First-principles data

Compound; Symmetry; Case; Theory; Remark; Result; observed
GeNiSi; -; slab cut parallel to the (110) plane, about 8 Å thick, with V for the outermost Si; DFT (PBEsol); -; work function 4.44 eV; -
ordered InTe₀.₅Se₀.₅; R3m; -; PET-MAD-S 1.6+D3(BJ) (machine-learned potential); -; lowest optical phonon at the zone centre (negative if imaginary) 35.10 cm⁻¹; -
Ga₂Zn₃GeO₈; Cm; -; DFT (PBE); -; energy of formation -1.56 eV per atom; -
Ta₂Ti(0001) surface; P3̄m1; 14.1 Å film; DFT (PBEsol); -; work function 3.92 eV; -
TiPbO₃; I4/mcm; -; SevenNet-0 (machine-learned potential); -; energy of formation -2.33 eV per atom; TiPbO3 (distorted CaTiO3 type, P4mm): formation enthalpy -286.5 kcal/mol (298 K)
PtPdSrAs₂; P4/nmm; -; DFT (PBEsol); -; energy of formation -0.82 eV per atom; -
Zn3CdTeSe3; R3m; -; PET-OMAD-S (machine-learned potential); -; "transverse speed of sound in a polycrystal 2.048 km/s; elastic Debye temperature 233.0 K"; -
ordered In₀.₅Ga₀.₂₅Al₀.₂₅P; R3m; substitutional tellurium impurity at the phosphorus site (next to 1 Ga and 3 In), 25% Te; DFT (PBE); -; "lattice constant a 4.088 Å; lattice constant c 43.29 Å; mean distance from the doped site to its 4 nearest neighbours 2.876 Å; change in volume per atom 10.75 %"; -
zinc-blende HgSe; F-43m; -; AM05; -; volume 30.2 Å³ per atom; volume 28.15 Å³/atom (diffraction)
PdSe2; Pa-3; (001) surface, 12.7 Å film; DFT (PBEsol); -; density of states within about 0.2 eV of the Fermi level 0.464 states/eV per atom; -
AlAgO₂; C2/m; -; DFT (PBEsol); -; highest zone-centre vibration of the computed cell 601.9 cm⁻¹; -
rock-salt InN; Fm-3m; (001) surface, 11.8 Å film; DFT (PBEsol); -; density of states within about 0.2 eV of the Fermi level 0.097 states/eV per atom; -
W₃TaSi₈; P4/mmm; neutral carbon interstitial, 24-atom cell, from the pure elements; r2SCAN meta-GGA; -; defect formation energy 4.00 eV; -
BAs; P6₃/mmc; atomically thin sheet, 1 layer; r2SCAN meta-GGA; -; electron affinity 4.14 eV; -
rock-salt HfN; Fm-3m; (001) surface, 4.5 Å film; WC; doubtful: it includes the strain energy of another functional's geometry; surface energy 1.70 J/m²; -
Fe₃N; P6₃22; substitutional boron impurity at the nitrogen site, 16.7% B; DFT (PBE); -; "lattice constant a 4.668 Å; lattice constant c 4.323 Å; mean distance from the doped site to its 6 nearest neighbours 1.975 Å; change in volume per atom 0.753 %"; -
half-Heusler NbCoSb; F-43m; As substituting for Sb, 1 in 8; MACE-MPA-0 (machine-learned potential); -; substitution energy -0.08 eV; -
MnP-type PdSi(001) surface; Pnma; 9.2 Å film; DFT (PBEsol); -; "mean distance to the nearest neighbour 2.415 Å; distance between the film's outermost nuclei 8.003 Å; shortest distance between two atoms 2.395 Å"; -
ordered Si₀.₅Ge₀.₅; P1; -; PBE0; -; "calculated widest gap near the Fermi level 1.917 eV; calculated gap between filled and empty levels 1.917 eV"; Si0.5Ge0.5 (alloy, amorphous): optical gap 1.45 eV (film, hydrogenated a-Si,Ge:H, about 50 at.% Ge, glow discharge, Tauc plot)
ordered BiSbS₁.₅Se₁.₅; Pm; substitutional phosphorus impurity at the sulfur site (site 4 of 6), 16.7% P; PBE+D3(BJ); -; "lattice constant a 11.15 Å; lattice constant b 3.957 Å; lattice constant c 11.48 Å; mean distance from the doped site to its 3 nearest neighbours 2.670 Å; change in volume per atom -1.144 %"; -
In₂ScYN₄(112̄0) surface; R3̄m; 6.7 Å film; DFT (PBEsol); -; surface energy 1.96 J/m²; -
ZnSnTeSe; R3m; -; DFT-LDA; -; energy of formation -0.37 eV per atom; -
Co2Cu2Al; Imm2; (110) surface, 6.2 Å film; r2SCAN meta-GGA; -; calculated band gap 0.00 eV; -
ordered In₀.₂₅Ga₀.₇₅Se; P3m1; substitutional zinc impurity at the gallium site (site 3 of 3), 1 in 12; PBE+D3(BJ); doubtful: the moment doesn't fit the electron count, so bands are partly filled on this k-mesh; "net spin moment of the cell 0.554 μB; largest spin moment on one atom 0.023 μB"; -